First-principles data

* ScGa2AlO6 (Cm): GGA-PBE density 4.540 g/cm³, mean distance to the nearest neighbour 1.892 Å, lattice constant a 12.35 Å, lattice constant b 3.099 Å, lattice constant c 6.093 Å, β of the conventional cell 105.3 °
* WFeCo2P2 (Pmc21): MACE-MPA-0 (machine-learned potential) lowest optical phonon at the zone centre (negative if imaginary) 98.54 cm⁻¹
* SnSi5C4Ge2 (Cm), +2.25% (010) biaxial strain, out-of-plane dimension fixed: r²SCAN (remark: doubtful) energy relative to the unstrained cell 15.57 meV/atom
* HfZrTi2O8 (P422), uniaxial strain ε = -3% along [110]: SCAN mean electron mass 3.43 electron masses
* Cu3In3N2Bi2 (P4mm): GGA-PBEsol density of states within about 0.2 eV of the Fermi level 0.442 states/eV per atom
* ordered NiGe0.125Si0.875 (Cm): MACE-MPA-0 (machine-learned potential) volume 12.3 Å³ per atom
* Nb2MnSi6 (C222), +3% biaxial strain in the (001) plane: MACE-MPA-0 (machine-learned potential) volume 14.4 Å³ per atom
* ordered Ga0.75Al0.25Sb (R3m): GGA-PBE volume 30.5 Å³ per atom
* Ta3Mg (Pm-3n): PET-OMAD-S (machine-learned potential) (remark: doubtful: the cell is unstable against strain in DFT) shear modulus (Hill average) 38.88 GPa, Young's modulus (Hill average) 107.4 GPa, elastic constant C11 274.9 GPa, elastic constant C12 88.11 GPa, elastic constant C44 19.60 GPa
* Pd2AlSi2 (P-3m1): MACE-MPA-0 (machine-learned potential) elastic constant C44 20.99 GPa, Poisson's ratio (Hill average) 0.434, longitudinal speed of sound in a polycrystal 4.841 km/s, transverse speed of sound in a polycrystal 1.650 km/s, elastic Debye temperature 223.4 K
* HgCdSeTe (Pmm2): Stillinger-Weber (force field) (remark: without LO-TO splitting) top optical phonon 232 cm⁻¹
* RbInS2 (I-42d), on the lattice of KInS2: HSE06@PBE calculated smallest direct gap 3.096 eV
* CdZnTe2 (P3m1): PET-OMAD-S+D3(BJ) (machine-learned potential) elastic constant C44 15.41 GPa, Poisson's ratio (Hill average) 0.337, longitudinal speed of sound in a polycrystal 3.473 km/s, transverse speed of sound in a polycrystal 1.721 km/s, elastic Debye temperature 185.3 K
* Ge2N2O (Cmc21): GGA-PBE static permittivity 7.8
* AuCuI2 (P3m1): PBEsol0 calculated band gap 1.60 eV
* AuCrS2 (R3m): GGA-PBE volume 18.2 Å³ per atom [experimental value: volume = 18.78 Å³/atom (diffraction)]
* zinc-blende CdSe, (111) plane strained biaxially by -1.5%: Stillinger-Weber (force field) energy relative to the unstrained cell 4.526 meV/atom, mean in-plane stress, positive in tension -1.781 GPa
* MgGeO2 (P4mm), at 1.5 GPa: GLLB-SC hole mass (harmonic mean over directions) 1.747 m_e
* ScNbO4 (P-4m2): GGA-PBEsol volume 10.4 Å³ per atom
* CuCo2AlO4 (C2/m), (001) plane strained biaxially by +1%: GGA-PBE density of states within about 0.2 eV of the Fermi level 0.349 states/eV per atom, energy relative to the unstrained cell 2.014 meV/atom, mean in-plane stress, positive in tension 3.319 GPa
* GeSc2Te4 (I-4m2): SevenNet-l3i5 (machine-learned potential) volume 29.4 Å³ per atom
* Pt2PdNiSi4 (Pm), P = 10 GPa: MACE-MPA-0 (machine-learned potential) volume 13.7 Å³ per atom
* GeBi2Te4 (I-4m2): GGA-PBE lowest optical phonon at the zone centre (negative if imaginary) -94.96 cm⁻¹
* GeC (R-3m): PET-OMat-S (machine-learned potential) (remark: without LO-TO splitting) top optical phonon 934 cm⁻¹